DFT results

formula	symmetry	theory	formation energy per atom [eV per atom]	experiment
crednerite CuMnO₂	-	DFT (r2SCAN)	-1.52	-
orthorhombic bismuth selenoiodide	Pnma	rev-vdW-DF2	-0.42	formation enthalpy = -102.7 kJ/mol (powder, 298 K, EMF of concentration cells)
rhombohedral Cs₂La₂AsS₂	R3̄m	r2SCAN+rVV10	-1.77	-
orthorhombic BeThN₂	Pnma	DFT (r2SCAN)	-1.36	-